tetragonal Cs₂NaAuCl₆ (space group No. 139), 3 GPa by SevenNet-0 (machine-learned potential) => V/N 28.0 Å³/atom
LiAgO (space group I4/mmm) by r²SCAN+D3(BJ)-ATM => V/N 13.0 Å³/atom
monoclinic InGa₂AlAs₄ (space group No. 8) by DFT-PBE => V/N 25.1 Å³/atom
alpha-magnesium by MACE-MPA-0 (machine-learned potential) => V/N 22.8 Å³/atom [expt.: volume 23.79 Å³/atom (diffraction)]
tetragonal pentatantalum trisilicide, (110) in-plane biaxial strain of +1% by DFT (r2SCAN) => V/N 16.0 Å³/atom [expt.: unstrained Ta5Si3 (I4/mcm): volume 15.76 Å³/atom (diffraction)]
orthorhombic La₂TiO₅, (010) in-plane biaxial strain of +1% by SevenNet-0 (machine-learned potential) => V/N 15.9 Å³/atom [expt.: unstrained La2TiO5 (Pnma): volume 15.46 Å³/atom (293 K, diffraction)]
rhombohedral ordered Sn₀.₇₅Si₀.₂₅O₂ (space group No. 148), uniaxially strained by +2% along [11-20] by rigid-ion Morse (force field) => V/N 10.4 Å³/atom
tetragonal CuAlTe₂ (copper aluminum ditelluride) (space group No. 122) by DFT-PBEsol => V/N 26.9 Å³/atom
plattnerite (lead dioxide) by DFT-PBEsol => V/N 14.2 Å³/atom [expt.: volume 13.87 Å³/atom (diffraction)]
monoclinic PtNi₃ (space group No. 10) by DFT-PBE => V/N 12.4 Å³/atom
δ-AuSn (space group No. 194) by PBE+rVV10L => V/N 23.3 Å³/atom [expt.: volume 22.35 Å³/atom (diffraction)]
orthorhombic CoNiAl₂ (space group No. 26) by DFT-PBEsol => V/N 11.8 Å³/atom